Li2ReO3 (R-3c): theory against experiment

### Lattice constant a
| source | value | notes |
|---|---|---|
| DFT-r2SCAN | 4.986 Å | calculated |
| experiment | 4.971 Å | neutron powder diffraction |

### Lattice constant c
| source | value | notes |
|---|---|---|
| DFT-r2SCAN | 14.83 Å | calculated |
| experiment | 14.788 Å | neutron powder diffraction |